Simulation summary

Formula & Space group & System & expt. & Theory & Result \\
\hline
KInSe2 & R-3m & no spin & - & r2SCAN+rVV10 & calculated density 4.82 g/cm^3; E$_{coh}$ per atom 3.31 eV per atom \\
MnCoB2 & Pmn21 & - & - & r2SCAN & calculated density 7.02 g/cm^3; E$_{compound}$ − E$_{competing}$ phases 43 meV per atom; E$_{coh}$ per atom 5.42 eV per atom; electronic DOS g(E$_F$) 0.27 per eV per atom \\
Fe$_3$MoO$_6$ & R$\bar{3}$ & - & - & r2SCAN+U & calculated density 5.63 g/cm^3 \\
LiMnO$_2$ (lithium manganese(III) oxide) & Cmc2$_1$ & - & LiMnO2 (Pmmn): formation enthalpy -839.4 kJ/mol (powder, 300 K) & r2SCAN+U+rVV10 & ΔE$_f$ -2.12 eV per atom \\
TlI-type AgCl & Cmcm & - & AgCl (Fm-3m): volume 21.33 Å³/atom (diffraction) & HSEsol & mean atomic volume 19.7 Å^3/atom \\
Ag$_4$SnTeSe$_2$ & R$\bar{3}$m & - & - & a Pourbaix diagram (r2SCAN+rVV10, with tabulated energies of ions and oxides) & maximum fraction of atoms other than O and H dissolved or released as gas at pH 7 between −0.7 and 0.7 V 50 %; PBR based on oxygen-containing solid products at the largest decomposition driving force (pH 7, −0.7 to 0.7 V) 0.0; highest energy above the Pourbaix hull at pH 7 for potentials from −0.7 to 0.7 V 0.56 eV per atom \\
Na2Gd3F11 & P1 & - & - & PBE & magnetization M 0.44 μB/atom \\
ZnSi$_4$P$_4$Br$_2$ & P$\bar{3}$m1 & - & - & r2SCAN+rVV10 & magnetization M 0.00 μB/atom \\
BaPb$_2$V$_2$O$_8$ & R$\bar{3}$m & - & - & r2SCAN & magnetization M 0.00 μB/atom \\
Y$_4$Pt$_3$ & I$\bar{4}$3d & - & - & PBE & mean atomic volume 23.9 Å^3/atom \\
Cs2KGaF6 & Fm-3m & - & - & r2SCAN0 & magnetization M 0.00 μB/atom \\
Ag$_5$Pb$_2$O$_6$ & P$\bar{1}$ & - & - & r2SCAN & calculated density 8.41 g/cm^3; E$_{compound}$ − E$_{competing}$ phases 59 meV per atom; E$_{coh}$ per atom 3.36 eV per atom; electronic DOS g(E$_F$) 0.09 per eV per atom \\